delafossite PdCoO2 (R-3m) by MACE-MPA-0 (machine-learned potential) => cell volume per atom 11 Å³/atom
A15 Nb₃Ir by PBEsol => cell volume per atom 17 Å³/atom; vs expt.: volume = 16.92 Å³/atom (diffraction)
wurtzite InP (P63mc) by LDA => speed of sound (shear waves, polycrystal) 2.624 km/s, Debye temperature from elastic constants 300.0 K; vs expt.: InP (F-43m): transverse speed of sound = 3.1 km/s; InP (zincblende, F-43m): Debye temperature = 321 K (300 K)
Mo₄SSeTe₆ (Pm), -1% [010] uniaxial strain by HSE06@PBE => calculated energy gap 1.0 eV
Sc₂GaAlO₆ (P6̄m2) by PBEsol (remark: doubtful: it includes the strain energy of another functional's geometry) => E_form -3.1 eV per atom
MgZnGaAl3O8 (R3m) by PBEsol => unit-cell edge length a 5.753 Å, lattice constant c 14.26 Å, crystal density 4.490 g/cm^3, avg. NN distance r_NN 1.930 Å, shortest center-to-vertex distance in the O coordination polyhedron 1.915 Å, distance from O to its farthest first-shell neighbor 1.990 Å
2H-silicon carbide (P6₃mc), initialized in the wurtzite phase by rev-vdW-DF2 => energy relative to the R3m phase 5.44 meV per atom
LaScAl2O6 (P4/mmm) by RPBE => cell volume per atom 11 Å³/atom
TaCo₃ (R3̄m), +4.5% [0001] uniaxial strain by EAM (force field) => strain energy 19.15 meV per atom, uniaxial stress (+ tensile, − compressive) 11.20 GPa
La₂AlGaO₆ (R3̄), 15 GPa by PBE => dilatation ΔV/V -7.180 %
LuScAlN₃ (Imm2) by PBE (remark: doubtful) => electron band mass 0.26 m_e
Cs2RbI3 (I4/mmm), +3% uniaxial strain along [001], other dimensions held by PBEsol (remark: without LO-TO splitting) => highest-frequency Γ mode without LO–TO splitting 70 cm-1
InAlO₃ (I4/mcm) by PBE => electron band mass 0.22 m_e
GaAl₂N₃ (P3m1) by PET-MAD-S 1.6 (machine-learned potential) => C44 107.4 GPa, Poisson's ratio ν_H in the Hill approximation 0.242, Vickers hardness (empirical model) 18.19 GPa, speed of sound (longitudinal, polycrystalline) 9.107 km/s, speed of sound (shear waves, polycrystal) 5.311 km/s, Debye temperature from elastic constants 794.9 K
cadmium metasilicate (CdSiO₃) (Pmn2₁) by PBE => E_form -1.9 eV per atom; vs expt.: CdSiO3 (phase not stated): formation enthalpy = -271.06 kcal/mol (298 K)
ZrTaNb₂N₄ (R3̄m), 4 GPa by PET-OMat-S (machine-learned potential) => cell volume per atom 11 Å³/atom